Formula	Space group	Case	experiment	Method	Remark	Result
α-GeTe	-	+3.6% [11-20]/[1-100] shear strain	-	HSEsol	-	calculated smallest direct gap 1.067 eV
InGaAl2N4	Amm2	-1.5% biaxial strain in the (001) plane, other dimensions held	-	vdW-DF3-opt2	-	calculated smallest direct gap 1.741 eV
ScPO4	P21/c, no. 14	-	-	HSE06 hybrid DFT	-	calculated smallest direct gap 5.105 eV; hole mass (harmonic mean over directions) 1.161 m_e
NaAlGeO4	I-4, no. 82	-	-	evGW0@PBEsol	-	calculated smallest direct gap 7.619 eV
wurtzite BAs	-	-	BAs (F-43m): smallest direct gap 4.12 eV (298 K, ellipsometry)	DSH	-	calculated smallest direct gap 3.042 eV
Cd3ZnTe4	Amm2	+3% uniaxial strain along [100]	-	PBE0-1/3	-	calculated smallest direct gap 2.684 eV; energy relative to the unstrained cell 4.199 meV/atom; uniaxial stress, positive in tension 1.337 GPa
hexagonal BN	-	-	BN (hexagonal (h-BN), P63/mmc): smallest direct gap 6.4 eV (film, 300 K, photocurrent spectroscopy)	RS-DDH	-	calculated smallest direct gap 6.823 eV
SbAlF6	R-3, no. 148	-	-	WC	-	calculated smallest direct gap 4.668 eV
SrLa2S2H4	I4/mmm, no. 139	cell parameters taken from SrAc2S2H4	-	M06-2X	-	calculated smallest direct gap 5.218 eV
GaBr2	C2/m, no. 12	-	-	PBEsol+D4	doubtful: it relaxed to a cell whose proportions differ from the given one's by over 8%	calculated smallest direct gap 2.248 eV
BaMg2SeS2	Immm, no. 71	-3% axial strain in the [001] direction	-	HISS	-	calculated smallest direct gap 3.225 eV
Al2O3	C2/m, no. 12	-	Al2O3 (α (sapphire), R-3c): band gap 8.8 eV	r2SCAN meta-GGA	-	calculated smallest direct gap 5.564 eV
YAuSSe	Cmm2, no. 35	-	-	evGW0@PBEsol	-	calculated smallest direct gap 1.059 eV
Ga3Al2N4P	Cm, no. 8	under biaxial strain of +2% in the (010) plane	-	TASK	-	calculated smallest direct gap 1.068 eV
Zn2CdSe2Te	Cmc21, no. 36	-	-	DSH	-	calculated smallest direct gap 2.424 eV
ScIn3GaN5	R3m	-2.25% biaxial strain in the (0001) plane, other dimensions held	-	HSE06 hybrid DFT	-	calculated smallest direct gap 1.582 eV; energy relative to the unstrained cell 17.34 meV/atom; mean in-plane stress, positive in tension -8.960 GPa
Bi2SeO6	Ccce, no. 68	-	-	GW (G₀W₀@HSE06)	-	calculated smallest direct gap 3.969 eV
ordered BeCdS0.5Te1.5	Pmm2, no. 25	cell parameters taken from Be2Hg2STe3	-	DFT (PBEsol)	-	calculated smallest direct gap 1.078 eV
GaN	R3m, no. 160	at 5 gigapascals	GaN (2H, P63mc) at ambient pressure: band gap 3.39 eV (300 K)	CAM-B3LYP	-	calculated smallest direct gap 6.350 eV
CoSb2-type IrN2	-	-1.2% axial strain in the [010] direction	-	rVV10	-	calculated smallest direct gap 0.986 eV
BaZrO3	R-3c, no. 167	-	BaZrO3 (cubic perovskite, Pm-3m): smallest direct gap 4.86 eV (UV-visible transmittance)	evGW@r2SCAN	-	calculated smallest direct gap 5.274 eV
CaCd2P2	P-3m1, no. 164	-	band gap 1.58 eV (powder, photoluminescence)	HSE06 hybrid DFT	-	calculated smallest direct gap 1.516 eV
BaMgC2O6	R-3, no. 148	cell parameters taken from SrMgC2O6	-	DFT (PBEsol)	-	calculated smallest direct gap 4.279 eV
Na2AgAs	Cmcm, no. 63	cell parameters taken from Na2AgSb	-	DSH	-	calculated smallest direct gap 1.472 eV
ZnS	R3m, no. 160	-	ZnS (sphalerite, F-43m): band gap 3.6 eV (at Γ)	r2SCAN+D3(BJ)-ATM	-	calculated smallest direct gap 2.790 eV
CdAs2	I4122, no. 98	at 3 gigapascals	-	HSE06@PBE	-	calculated smallest direct gap 1.423 eV
BaCa2S3	P-3m1, no. 164	-	-	HSE06 hybrid DFT	-	calculated smallest direct gap 3.664 eV; hole mass (harmonic mean over directions) 0.559 m_e
ordered Mg0.5Zn0.5S	Pmn21, no. 31	-	-	RS-DDH	-	calculated smallest direct gap 4.337 eV
CsCaSb	P4/nmm, no. 129	-	-	TASK	-	calculated smallest direct gap 3.209 eV
c-BP	-	under biaxial strain of -2.4% in the (111) plane	BP (F-43m): smallest direct gap 4.25 eV (film, photo- and electroreflectance)	DD-RSH-CAM	-	calculated smallest direct gap 3.993 eV
Ca2MgS3	P-3m1, no. 164	-	-	GLLB-SC	-	calculated smallest direct gap 5.531 eV
SnSe2	I-42d, no. 122	-	SnSe2 (P-3m1): smallest direct gap 1.62 eV (optical measurement)	GLLB-SC	-	calculated smallest direct gap 2.697 eV